1. Bi2Fe4O9 (Pbam): r2SCAN0 (remark: in its own antiferromagnetic order) total magnetic moment per atom 0.0 μB/atom
2. EuKGeS<sub>4</sub> (P2<sub>1</sub>, monoclinic): r2SCAN+D4 total magnetic moment per atom 0.9 μB/atom
3. β-gallium oxide (C2/m, monoclinic): rev-vdW-DF2 lattice parameter a 12.360 Å, unit-cell edge length b 3.071 Å, c 5.854 Å, lattice angle β 103.77 degrees; vs lab value: a = 4.982, c = 13.433 Å (298 K, on the paper's own axes)
4. AuEr (Pm-3m, cubic): revTPSS lattice parameter a 3.518 Å; vs lab value: a = 3.535 Å (diffraction)